Crystal  Space group  Case  lab value  Functional  Remark  Heat of formation [eV per atom]
orthorhombic Zr2Ag2In3Sn  Fmmm  -  -  HSE06  -  -0.32
rhombohedral VFe4AlSi2  R3m  R3m ordered phase, 25% dissimilar pairs  -  r²SCAN  -  -0.28
monoclinic Ti2TaS6  C2/m  -  -  r2SCAN+rVV10  -  -1.50
monoclinic Ta2GaCl6  C2/m  -  -  N12  doubtful: it includes the strain energy of another functional's geometry  -0.95
orthorhombic HfIr6Sn  Amm2  -  -  r²SCAN  -  -0.44
B2 IrGa  -  -  formation enthalpy = -86.6 kJ/mol (give or take 0.019, by direct synthesis calorimetry)  SCAN  doubtful: it includes the strain energy of another functional's geometry  -0.38
tetragonal La10Ag8LiZn  I4/mmm  -  -  r²SCAN  -  -0.24
tetragonal CaAg6Sn2  P4/mmm  -  -  HSE06  -  -0.14